DFT results

We ran PBE on neutral niobium on the titanium site (site 2 of 3) in monoclinic NbTi3B4 (Pm, No. 6) (32-atom supercell, -2.4% in-plane biaxial strain, (010)-oriented in the ordered crystal's frame) and found that its mean outward shift of the defect site's first shell of neighbours is 0.017 Å and its largest shift of a host atom is 0.030 Å.
We ran r2SCAN on HfSiO4 (P63mc) and found that its formation energy is -3.2 eV/atom. In the lab, HfSiO4 (I41/amd) shows a formation enthalpy of -2050 kJ/mol, or -3.542 eV/atom (powder, 298 K, drop solution calorimetry).
We ran PBEsol on monoclinic Ta3Hf2 (C2/m, No. 12) (remark: doubtful: it includes the strain energy of another functional's geometry) and found that its formation energy is 0.1 eV/atom.
When a slab cut parallel to the (001) plane of MoGe2 (approx. thickness 8 Å, As instead of the outermost Ge) is calculated with PBEsol, the mean distance to the nearest neighbour is 2.683 Å, the height between the outermost atoms is 6.854 Å and the distance from a replaced site to the nearest atom of the rest of the film is 2.701 Å.
We ran r2SCAN on rhombohedral BiSb7 (R3m, No. 160) and found that its lattice constant a is 8.751 Å and its lattice constant c is 11.71 Å.
We ran PBEsol on tetragonal Si3CGe2 (I-4m2, No. 119) (remark: doubtful) and found that its density of states within about 0.2 eV of the Fermi level is 0.041 states/eV per atom.
We ran Stillinger-Weber (force field) on the (110) surface of Cd3SSe2 (Cmc21) (12.7 Å film) and found that its surface energy is 0.8 J/m2.
When monoclinic HgCd2MgSe4 (Cm, No. 8) is calculated with PET-MAD-S 1.6 (machine-learned potential), the shear modulus (Hill average) is 15.55 GPa and the Young's modulus (Hill average) is 42.04 GPa.
When tantalum at the molybdenum position in a sheet of MoWTe4 (substituted fraction x = 1/6) is calculated with r2SCAN, the density of states within about 0.4 eV of the Fermi level is 0.218 states/eV per atom.
We ran GFN1-xTB (tight binding) on orthorhombic Ti3NbO8 (Cmmm, No. 65) and found that its density of states within about 0.4 eV of the Fermi level is 0.402 states/eV per atom.
When a sheet of MoTe2 (P21/m) (2 layers) is calculated with PBE, the work function is 4.5 eV. As measured, MoTe2 (1T' (monoclinic), P21/m) has a work function of 4.5 eV (film, UPS).
When nitrogen at the oxygen position (1-fold site) in orthorhombic AuBiO3 (Ama2, No. 40) (8.33% N doping) is calculated with PBEsol, the lattice constant a is 5.667 Å, the lattice constant b is 13.29 Å, the lattice constant c is 3.936 Å and the change in volume per atom is -0.154 %.
We ran PBEsol on CaY2Te2Se2 (P2/m) and found that its volume is 30 Å³/atom.
We ran PW91 on a neutral lithium interstitial in cubic Zn3MgO4 (Pm-3m, No. 221) (32-site supercell) and found that its calculated widest gap near the Fermi level is 1.249 eV and its calculated gap between filled and empty levels is 0.000 eV. In experiments on Zn3MgO4 (alloy, P63mc), the band gap is 3.83 eV (film, optical absorption).
We ran PBEsol on the (010) surface of Na2CoRuO4 (C2/m) (7.6 Å film) and found that its density of states within about 0.2 eV of the Fermi level is 0.505 states/eV per atom, its spin polarisation near the Fermi level is -52.15 % and its largest spin moment on one atom is 2.570 μB.
When MgZnGe2O6 (R3) is calculated with rigid-ion Morse (force field), the volume is 10 Å³/atom.